Simulation summary

- MgCuZn in No. 74: PBEsol resistivity at 300 K 5 μΩ cm
- Sr2In in No. 139: PBEsol resistivity at 300 K 36 μΩ cm
- MgY2Cu in No. 123: r²SCAN (remark: doubtful) resistivity at 300 K 31 μΩ cm
- Ta2Se in No. 129: PBEsol resistivity at 300 K 106 μΩ cm
- ordered Ta0.5Nb0.5Mo in No. 216: PBEsol resistivity at 300 K 5 μΩ cm
- CaLaSi2 in No. 26: r²SCAN resistivity at 300 K 103 μΩ cm
- LaAgSb in No. 194: PBEsol resistivity at 300 K 93 μΩ cm
- ordered Zr0.75Ti0.25N in No. 25: r²SCAN resistivity at 300 K 25 μΩ cm
- Ti6AgGa in No. 187: r²SCAN (remark: doubtful) resistivity at 300 K 177 μΩ cm
- BaCaZn2Ag2 in No. 164: PBEsol resistivity at 300 K 32 μΩ cm
- Ta5Cu in Cmmm: PBEsol resistivity at 300 K 38 μΩ cm
- TiPS in No. 129: r²SCAN resistivity at 300 K 51 μΩ cm
- Ta2Nb3TiC6 in No. 156: PBEsol resistivity at 300 K 20 μΩ cm
- ordered W0.75Mo0.25 in No. 129: PBEsol resistivity at 300 K 6 μΩ cm
- CaYCuSi in No. 216: PBEsol resistivity at 300 K 28 μΩ cm
- fluorite-type NiSi2, (001)-plane biaxial strain: +1%: PBEsol resistivity at 300 K 11 μΩ cm [expt.: unstrained NiSi2 (Fm-3m): resistivity = 50 μΩ cm (295 K)]